Calculated properties

| formula | symmetry | theory | volume per atom [Å³ per atom] | experiment |
|---|---|---|---|---|
| C5H5NICl | P21/m | r2SCAN+rVV10 | 13.8 | volume 14.63 Å³/atom (295 K, diffraction) |
| cesium magnesium iodide (Cs$_{2}$Mg$_{3}$I$_{8}$) | C2/m | r2SCAN+rVV10 | 43.4 | - |
| cesium thallium silver chloride (CsTlAg$_{2}$Cl$_{4}$) | I222 | r2SCAN+rVV10 | 29.5 | - |
| lutetium titanium oxide (Lu$_{2}$TiO$_{5}$) | Cmcm | DFT (r2SCAN) | 13.9 | - |
| sodium strontium osmium oxide (NaSr$_{3}$OsO$_{6}$) | R$\bar{3}$c | DFT (r2SCAN) | 14.1 | - |
| C$_{18}$H$_{12}$Br$_{2}$ | P2$_{1}$/c | r2SCAN+rVV10 | 10.6 | - |
| Cs2KIrF6 | Fm-3m | DFT (r2SCAN) | 18.8 | - |
| strontium cerium thorium nitride (Sr$_{2}$CeThN$_{4}$) | P2/m | DFT (r2SCAN) | 17.7 | - |
| La-Ag-Ga compound LaAgGa | Pmma | DFT (r2SCAN) | 24.8 | - |
| Y12Co5Bi | Immm | DFT (r2SCAN) | 25.1 | - |
| C$_{12}$H$_{10}$Cl$_{2}$N$_{2}$Zn | P$\bar{1}$ | r2SCAN+rVV10 | 10.8 | - |
| Ni-Zn-In compound Ni$_{3}$Zn$_{2}$In | P4/mmm | DFT (r2SCAN) | 12.8 | - |